Computed values

At the WC level, trigonal barium lanthanum selenide BaLa2Se3 [P-3m1, trigonal] shows a density of states within about 0.2 eV of the Fermi level of 0.490 states/eV per atom.

According to r²SCAN+rVV10, TaRhNi4 [F-43m] (+1.5% biaxial strain in the (001) plane, other dimensions held) has a density of states within about 0.2 eV of the Fermi level of 1.060 states/eV per atom, an energy relative to the unstrained cell of 9.956 meV/atom and a mean in-plane stress, positive in tension of 8.493 GPa.

According to OFR2, orthorhombic Hf-Zr-Co-Zn compound HfZrCo2Zn [Imm2, orthorhombic] has a density of states within about 0.2 eV of the Fermi level of 0.880 states/eV per atom.

At the OFR2 level, rhombohedral Au-Ag-Zn compound Au3AgZn4 [R-3m, rhombohedral] (at 20 GPa) shows a density of states within about 0.2 eV of the Fermi level of 0.223 states/eV per atom.

At the HSE06 level, monoclinic osmium oxide Os2O5 [C2/m, monoclinic] shows a density of states within about 0.2 eV of the Fermi level of 0.152 states/eV per atom.

At the HSE03 level, rhombohedral Ba-Mg-Ag compound BaMgAg2 [R-3m, rhombohedral] shows a density of states within about 0.2 eV of the Fermi level of 0.493 states/eV per atom, a mean Fermi velocity of 6.730 10⁵ m/s, a shear modulus (Hill average) of 15.26 GPa, a Young's modulus (Hill average) of 39.33 GPa, an elastic constant C11 of 63.04 GPa and an elastic constant C12 of 27.31 GPa.

According to HSE06, tetragonal Y-Sc-Ag compound YSc3Ag4 [P4/mmm, tetragonal] has a density of states within about 0.2 eV of the Fermi level of 0.555 states/eV per atom.

According to optPBE-vdW, hexagonal Sc4SnO2Se [P-6m2, hexagonal] has a density of states within about 0.2 eV of the Fermi level of 0.429 states/eV per atom.

At the TPSS level, AgNbSe3 [Cmcm] shows a density of states within about 0.2 eV of the Fermi level of 0.104 states/eV per atom.

According to r2SCAN, In3GaN2SbP [Cm] has a density of states within about 0.2 eV of the Fermi level of 0.091 states/eV per atom.

According to WC, MnAl2 [P4/mmm] (on the lattice of MnGa2) has a density of states within about 0.2 eV of the Fermi level of 0.614 states/eV per atom, a mean Fermi velocity of 3.492 10⁵ m/s, a spin polarisation near the Fermi level of 5.72 % and a largest spin moment on one atom of 1.400 μB.

At the MS1 level, tetragonal V-Nb-Pt compound VNb2Pt [P42/mmc, tetragonal] shows a density of states within about 0.2 eV of the Fermi level of 0.771 states/eV per atom, a spin polarisation near the Fermi level of 6.09 % and a largest spin moment on one atom of 0.836 μB.

According to LDA, tetragonal Cr-Ag compound CrAg8 [I4/mmm, tetragonal] has a density of states within about 0.2 eV of the Fermi level of 0.325 states/eV per atom, a spin polarisation near the Fermi level of -11.10 % and a largest spin moment on one atom of 3.767 μB.

At the HSE06 level, Ba2MnZn2As2O2 [I4/mmm] shows a density of states within about 0.2 eV of the Fermi level of 0.032 states/eV per atom, a spin polarisation near the Fermi level of 53.11 % and a largest spin moment on one atom of 4.309 μB.

At the GAM level, YV2Ga2 [I4/mmm] (at 20 GPa) shows a density of states within about 0.2 eV of the Fermi level of 0.722 states/eV per atom.

According to HSE06, FeCu4S4 [I-42m] (at 4.5 GPa) has a density of states within about 0.2 eV of the Fermi level of 0.237 states/eV per atom, a spin polarisation near the Fermi level of 95.89 % and a largest spin moment on one atom of 3.544 μB.

At the HSE06 level, cubic Li-Ag-Sn compound Li2AgSn [Fm-3m, cubic] (in the unit cell of Rh2AgSn) shows a density of states within about 0.2 eV of the Fermi level of 0.229 states/eV per atom and a mean Fermi velocity of 12.61 10⁵ m/s.

According to OFR2, hexagonal aluminum zirconium indium carbide AlZr4InC2 [P-6m2, hexagonal] has a density of states within about 0.2 eV of the Fermi level of 0.310 states/eV per atom.

According to r²SCAN+rVV10, orthorhombic Ni-Ag-Cu compound NiAgCu3 [Imm2, orthorhombic] has a density of states within about 0.2 eV of the Fermi level of 0.420 states/eV per atom.

According to r²SCAN+D3(BJ), hexagonal Sc-Pt-Zn compound ScPt2Zn3 [P6/mmm, hexagonal] (ε_biax = +1% in the (0001) plane) has a density of states within about 0.2 eV of the Fermi level of 0.529 states/eV per atom, an energy relative to the unstrained cell of 2.486 meV/atom and a mean in-plane stress, positive in tension of 2.362 GPa.

At the PBEsol level, ScAl2Si [I-4m2] shows a density of states within about 0.2 eV of the Fermi level of 0.343 states/eV per atom, a mean Fermi velocity of 6.305 10⁵ m/s, a shear modulus (Hill average) of 78.31 GPa, a Young's modulus (Hill average) of 185.2 GPa, an elastic constant C11 of 171.2 GPa and an elastic constant C12 of 78.79 GPa.

According to PBEsol, orthorhombic iron monoaluminide (FeAl) [Imma, orthorhombic] has a density of states within about 0.2 eV of the Fermi level of 0.832 states/eV per atom, a mean Fermi velocity of 2.826 10⁵ m/s, a spin polarisation near the Fermi level of -33.33 % and a largest spin moment on one atom of 1.768 μB. When FeAl (Pm-3m) is measured, the ordered moment is 0 μB (for Fe).

At the HISS+SOC level, orthorhombic W-Mo-Al-Pt compound W2Mo2Al3Pt [Cmm2, orthorhombic] (in the unit cell of W2Mo2Ir3Pt) shows a density of states within about 0.2 eV of the Fermi level of 0.360 states/eV per atom.

At the WC level, hexagonal yttrium zinc arsenide YZnAs [P-6m2, hexagonal] shows a density of states within about 0.2 eV of the Fermi level of 0.189 states/eV per atom and a mean Fermi velocity of 4.595 10⁵ m/s.